Computed values

Formula, Symmetry, System, Method, Remark, Highest zone-center phonon [cm-1], experiment
Ti6O, P-31m, +3.6% uniaxial strain along [0001], DFT (r2SCAN), without LO-TO splitting, 483, -
SrSnN2O8, No. 12, -, r2SCAN+D3(BJ)-ATM, without LO-TO splitting, 1095, -
Li2ClI, No. 122, +3% biaxial strain in the (001) plane, DFT (r2SCAN), without LO-TO splitting, 368, -
Ti7Ge, Pm-3, -, hybrid DFT (HSE06), without LO-TO splitting, 321, -
Mg2Pt4Pd2B, I4/mmm, -, PET-OMAD-S (machine-learned potential), without LO-TO splitting, 668, -
MnPbAl2, No. 139, on the lattice of MnGaAl2, DFT (r2SCAN), without LO-TO splitting, 379, -
beta-Y2Si2O7, C2/m, "+1.5% biaxial strain in the (100) plane, other dimensions held", DFT (r2SCAN), without LO-TO splitting, 1071, -
orthorhombic yttrium indium oxide, -, "+1.6% biaxial strain in the (010) plane, other dimensions held", DFT-PBEsol, without LO-TO splitting, 575, "unstrained YInO3 (P63cm): highest zone-centre phonon 611 cm⁻¹ (powder, 295 K, Raman)"
Rb2SrCd2O4, C2/m, -, DFT-PBEsol, without LO-TO splitting, 488, -
InBi2O4Br, P4/mmm, -, DFT-PBEsol, without LO-TO splitting, 534, -
NbZr5C6, P-3m1, on the lattice of NbTi5C6, DFT (r2SCAN), without LO-TO splitting, 843, -
MgHg3S4, I-42m, -, DFT-PBEsol, without LO-TO splitting, 336, -
LaIrGa3, No. 107, -, SOGGA, without LO-TO splitting, 241, -
LuSbO4, I41/a, -, HISS, without LO-TO splitting, 791, -
Hg3CdSe2Te2, No. 25, -, PET-OMat-S (machine-learned potential), without LO-TO splitting, 155, -
gamma-gallium selenide, -, "+1.6% uniaxial strain along [11-20], other dimensions held", BEEF-vdW, doubtful: the differences between the cells may be largely numerical noise or rounding; without LO-TO splitting, 284, "unstrained GaSe (γ, R3m): highest zone-centre phonon 307.4 cm⁻¹ (single crystal, 298 K, A1 mode, Raman scattering)"